compound & symmetry & system & experiment & theory & remark & result \\
\hline
BAl2P2As & No. 44 & - & - & GGA-PBE & - & hole effective mass (harmonic mean over directions) 0.273 m₀ \\
Al6P5As & No. 156 & at 2 gigapascals & - & GGA-PBE & - & CBM effective mass 0.32 m₀ \\
Pt4GeSi3 & R3m & - & - & SevenNet-l3i5 (machine-learned potential) & - & lowest optical phonon frequency at Γ (imaginary shown as negative) -51.07 cm⁻¹ \\
Ag2LiGe & No. 225 & - & - & r²SCAN & without LO-TO splitting & ω_max(Γ) 310 cm⁻¹ \\
Cd5S4Se & No. 160 & biaxial ε∥ = +0.8%, (10-10) plane & - & GGA-PBEsol & - & calculated minimum direct energy gap 0.581 eV \\
TiWS2Se2 & No. 156 & at 6 gigapascals & - & rev-vdW-DF2 & - & volume 17.8 A^3/atom \\
Sn3PbS4 & No. 166 & at 3 gigapascals & - & GGA-PBE & - & volume 24.2 A^3/atom \\
GaInNAs & No. 160 & uniaxial strain ε = -1% along [0001] & - & GGA-PBE & - & volume 19.6 A^3/atom \\
NbTaC2 & No. 187 & +2.4% (10-10) biaxial strain, out-of-plane dimension fixed & - & PET-OMAD-S (machine-learned potential) & - & strain energy Es 27.89 meV per atom; average in-plane stress (tensile positive) 15.78 GPa \\
hexagonal MgCsCl3 & - & biaxial ε∥ = -1.5%, (0001) plane & - & GGA-PBE & - & lowest optical phonon frequency at Γ (imaginary shown as negative) 31.60 cm⁻¹ \\
BaSrTi2O6 & Fm-3m & -3% biaxial strain in the (001) plane & - & GGA-PBE & - & strain energy Es 26.11 meV per atom; average in-plane stress (tensile positive) -11.58 GPa \\
ReV3Zr9Si & No. 194 & - & - & GGA-PBE & - & maximum spin magnetic moment on a single atom 0.000 μB \\
Al2InScO6 & No. 8 & - & - & GGA-PBE & - & CBM effective mass 0.39 m₀ \\
Ti2V2Si3Pd & No. 47 & - & - & r²SCAN & - & D_calc 5.877 g/cm³; mean NN distance 2.555 angstrom; cell parameter a 3.488 angstrom; length of lattice vector b 4.058 angstrom; length of lattice vector c 7.751 angstrom; average distance from the Pd site to its 12 nearest neighbors 2.756 angstrom \\
NbVCN & No. 156 & biaxial ε∥ = -3%, (0001) plane & - & SCAN & - & volume 9.3 A^3/atom \\
B4NAsSb2 & No. 160 & - & - & rev-vdW-DF2 & - & electronic density of states near the Fermi level (within about 0.2 eV) 0.095 states/eV per atom \\
Ni6TiGe3Si3 & No. 187 & - & - & GGA-PBE & doubtful: it includes the strain energy of another functional's geometry & E_f -0.37 eV per atom \\
NbTa3C4 & No. 65 & biaxial ε∥ = +1%, (001) plane & - & GGA-PBEsol & - & cell parameter a 6.347 angstrom; length of lattice vector b 8.965 angstrom; length of lattice vector c 3.126 angstrom; D_calc 12.77 g/cm³; mean NN distance 2.225 angstrom; distance from niobium to the closest atom in its first coordination shell 2.236 angstrom \\
GeSi5N8 & Pm & -4.5% biaxial strain in the (001) plane, other dimensions held & - & GGA-PBE & - & average in-plane stress (tensile positive) -27.86 GPa \\
InGa3N4 & Pm-3m & - & - & GGA-PBEsol & - & electronic density of states near the Fermi level (within about 0.2 eV) 0.073 states/eV per atom \\
Ta2Si2CGe3 & No. 35 & at 4 gigapascals & - & r²SCAN & - & electronic density of states near the Fermi level (within about 0.4 eV) 0.378 states/eV per atom \\
Pb2SeTe & P4mm & -0.5% uniaxial strain along [001] & - & r²SCAN & - & strain energy Es 0.200 meV per atom; uniaxial tensile stress (negative in compression) -0.361 GPa \\
Ti2VHfO8 & No. 65 & - & - & GGA-PBEsol & - & D_calc 5.827 g/cm³; mean NN distance 1.947 angstrom; cell parameter a 6.555 angstrom; length of lattice vector b 6.577 angstrom; length of lattice vector c 5.991 angstrom; average distance from the V site to its 6 nearest neighbors 1.932 angstrom \\
GaCuWCr & No. 99 & at 12 gigapascals & - & DFT-LDA & - & electronic density of states near the Fermi level (within about 0.4 eV) 0.703 states/eV per atom; maximum spin magnetic moment on a single atom 1.314 μB \\
V4NbTa & No. 216 & - & - & GGA-PBEsol & - & volume 14.7 A^3/atom \\
Zn2HgCd3Te6 & No. 156 & - & - & Stillinger-Weber (force field) & - & volume 31.9 A^3/atom \\
wurtzite BeO & - & uniaxial strain ε = +1.6% along [0001] & unstrained BeO (wurtzite, P63mc): band gap = 10.6 eV & GW (G0W0 from LDA) & - & calculated bandgap energy 10.54 eV \\
NiW & No. 123 & - & - & GGA-PBEsol & - & cell parameter a 2.652 angstrom; length of lattice vector c 3.688 angstrom; D_calc 15.53 g/cm³; mean NN distance 2.630 angstrom; distance from tungsten to the closest atom in its first coordination shell 2.630 angstrom; maximum distance from W to its first-shell neighbors 2.652 angstrom \\
Nb8C3N5 & No. 38 & uniaxial strain ε = +1.5% along [010] & - & AM05 & - & electronic density of states near the Fermi level (within about 0.4 eV) 0.431 states/eV per atom \\
InSc6YN8 & No. 6 & - & - & GGA-PBE & doubtful: it includes the strain energy of another functional's geometry & E_f -1.57 eV per atom \\
SrIn2S4 & Cccm & - & - & GGA-PBE & doubtful & hole effective mass (harmonic mean over directions) 0.907 m₀ \\
GaSb-I & - & - & - & r²SCAN & - & volume 28.7 A^3/atom \\